DFT results

1. InAlN2 (R3m), -0.8% biaxial strain in the (0001) plane: GGA-PBEsol mh* (harmonic average over directions) 0.336 m_0, strain energy per atom 1.843 meV/atom, ⟨σ∥⟩ (tension positive) -2.749 GPa
2. alpha-magnesium dihydride, [001]–[100] shear strain: +4.5%: AM05 strain energy per atom 2.283 meV/atom, shear stress 1.578 GPa
3. dimagnesium silicate (Fd-3m, no. 227), at 5 GPa: revTPSS (remark: doubtful) mh* (harmonic average over directions) 3.031 m_0
4. hafnium vanadium boride Hf2VB6 (R-3m, no. 166): TPSS DOS near EF (about ±0.4 eV) 0.252 states/eV per atom
5. ScAu4 (I4/m): r²SCAN DOS near EF (about ±0.2 eV) 0.266 states/eV per atom
6. HfPdSi (F-43m): PET-OMAD-S (machine-learned potential) bulk modulus B0 169 GPa
7. beryllium mercury sulfide BeHgS2 (R3m, no. 160), +1.2% axial strain in the [0001] direction: GGA-PBEsol electron effective mass 0.13 m_0
8. hafnium cobalt silicide HfCo2Si2 (I4/mmm, no. 139): LDA atomic volume 12.6 Å^3/atom
9. zinc-blende gallium monophosphide (F-43m, no. 216): GFN1-xTB (tight binding) atomic volume 22.5 Å^3/atom; vs experiment: volume = 20.24 Å³/atom (diffraction)
10. ZB indium monophosphide, ε_biax = -1.5% in the (001) plane: GGA-PBEsol polycrystalline longitudinal sound velocity 4.845 km s⁻¹, aggregate shear-wave velocity VS 2.569 km s⁻¹, Debye temperature derived from elastic moduli 292.1 K; vs experiment: unstrained InP (F-43m): longitudinal speed of sound = 5.13 km/s, transverse speed of sound = 3.08 km/s; unstrained InP (zincblende, F-43m): Debye temperature = 321 K (0 K)
11. D022 niobium trialuminide, at 15 GPa: GGA-PBEsol (remark: doubtful) phonon-limited basal-plane resistivity at 300 K 14.14 μΩ-cm, phonon-limited electrical resistivity ρc at 300 K 11.96 μΩ-cm, dimensionless electron–phonon coupling λel-ph 0.033, electron MFP at 300 K 65.94 nm
12. TiWC (R3m): GGA-PBE atomic volume 12.8 Å^3/atom